Calculated properties

BaMn₂F₆ (P-31m) by DFT-HSE06 (remark: doubtful: two programs disagree under PBEsol) -> calculated band-gap energy 4.64 eV
MgNbPt₂ (P4/mmm) by DFT-PBEsol (remark: doubtful) -> Fermi velocity averaged over the Fermi surface 5.975 10⁵ m/s
ScMn2Sn2 (I4/mmm) by DFT-PBEsol (remark: not the ground state) -> density of electronic states g(E) within roughly 0.2 eV on either side of the Fermi level 0.751 states/eV per atom, spin polarisation near the Fermi level -12.18 %, maximum local spin moment 2.515 μB, MAE per atom (> 0 for easy axis) 0.202 meV atom⁻¹, uniaxial magnetocrystalline anisotropy constant Ku (positive for easy axis) 1.727 MJ/m³, mL (most magnetic element) 0.013 μB
Li₂BeSn (F-43m) by SevenNet-0 (machine-learned potential) -> lowest Γ-point phonon frequency excluding acoustic modes (imaginary reported as negative) 187.0 cm^-1
Ca₂Au₃Ga (R-3m) by BEEF-vdW -> formation energy -0.59 eV per atom
Fe2ZrSn2 (I4/mmm) by DFT-PBEsol -> magnetic moment 1.02 μB/atom
ScAuSnS3 (Cmcm) by PET-OMat-S (machine-learned potential) -> volume per atom 23.0 Å³/atom
Cu₄P₆N₁₂O (I-43m) by BEEF-vdW -> density of electronic states g(E) within roughly 0.4 eV on either side of the Fermi level 0.505 states/eV per atom, spin polarisation near the Fermi level -41.83 %, maximum local spin moment 0.501 μB
NaCuSe (P63/mmc) by SevenNet-l3i5 (machine-learned potential) -> volume per atom 20.4 Å³/atom [experiment: NaCuSe (P4/nmm): volume 19.11 Å³/atom (diffraction)]
BeZn₆S₇ (R3m) by PET-OMat-S (machine-learned potential) (remark: without LO-TO splitting) -> top zone-centre optical mode 583 cm^-1
SrCoCu₄ (P-6m2) by PET-OMat-S (machine-learned potential) -> Hill shear modulus 41.89 GPa, Hill-averaged Young's modulus 109.2 GPa, elastic constant C11 129.0 GPa, elastic constant C12 63.48 GPa, elastic constant C13 69.98 GPa, elastic constant C33 179.3 GPa
CsAlTe2 (Immm), at 2 GPa by MACE-MPA-0 (machine-learned potential) -> volume per atom 37.1 Å³/atom
FePt₂Ag (P4/mmm) by PBEsol+DMFT -> largest lasting magnetic moment of any d shell in the paramagnetic regime 2.669 μB, largest equal-time local magnetic moment of any d shell 2.877 μB
Hg4ZnSeTe4 (I-4m2), -1% biaxial strain in the (001) plane by PET-OMAD-S (machine-learned potential) -> volume per atom 31.9 Å³/atom
Rh₄NiCu (P3m1) by DFT-r2SCAN -> volume per atom 13.2 Å³/atom
TiSnSSe₃ (Cm), -1% biaxial strain in the (100) plane by r²SCAN+D3(BJ) -> density of electronic states g(E) within roughly 0.2 eV on either side of the Fermi level 0.214 states/eV per atom, strain energy per atom 1.741 meV atom⁻¹, average in-plane normal stress (+ tensile, − compressive) -1.239 GPa
barium iridium trioxide (P6₃/mmc) by LDA+SOC -> volume per atom 13.9 Å³/atom [experiment: BaIrO3 (Pm-3m): volume 13.79 Å³/atom (diffraction)]
C6H8O4 (P1), at 4 GPa by rMGGAC (remark: doubtful) -> me* 2.38 m_e
CsRb₃Cu₂Sn₂ (Pm) by DFT-r2SCAN -> density of electronic states g(E) within roughly 0.2 eV on either side of the Fermi level 0.676 states/eV per atom
Mo₃Cr₃Ge₂ (R32) by PET-OMat-S (machine-learned potential) -> lowest Γ-point phonon frequency excluding acoustic modes (imaginary reported as negative) 139.0 cm^-1
AuTaF₆ (P4₂/mcm) by DFT-r2SCAN -> me* 0.71 m_e
epsilon-Ti2N (P42/mnm), +2.4% biaxial strain in the (110) plane by SevenNet-l3i5 (machine-learned potential) -> volume per atom 12.8 Å³/atom [experiment: unstrained Ti2N (P42/mnm): volume 12.37 Å³/atom (diffraction)]
RbBiSTe (R3m) by DFT (LDA) -> volume per atom 31.8 Å³/atom
Sc₂GeO₅ (C2/c), +2% uniaxial strain along [010], other dimensions held by DFT-HSE06 (remark: doubtful) -> hole effective mass (harmonic mean over directions) 1.504 m_e
BaRh₂S₆ (P-31m) by r²SCAN-L (remark: doubtful: it includes the strain energy of another functional's geometry) -> formation energy -0.59 eV per atom
AlIn₂GaP₃Sb (Pm), +0.8% biaxial strain in the (001) plane by DFT-PBEsol -> strain energy per atom 1.338 meV atom⁻¹, average in-plane normal stress (+ tensile, − compressive) 1.110 GPa
CuAgAl2Te4 (P1), +1% biaxial strain in the (001) plane by DFT-r2SCAN -> strain energy per atom 1.507 meV atom⁻¹, average in-plane normal stress (+ tensile, − compressive) 0.854 GPa
Ru₂RhAl₄ (R-3m) by MACE-MPA-0 (machine-learned potential) -> incompressibility 162 GPa
Cr₂BiTe₆ (P-31m) by DFT-HSE06 -> calculated band-gap energy 0.00 eV
CaPtGa6 (P4/mmm) by DFT-HSE06 (remark: doubtful: it includes the strain energy of another functional's geometry) -> formation energy -0.52 eV per atom
La2SiO5 (C2/c), -1.5% biaxial strain in the (001) plane by HSE12s -> calculated band-gap energy 5.80 eV [experiment: La2SiO5 (P21/c): optical gap 4.94 eV (undoped, indirect-allowed Tauc plot, diffuse reflectance)]
Hf3Fe (Pm-3n) by r²SCAN+rVV10 (remark: not the ground state) -> magnetic moment 0.26 μB/atom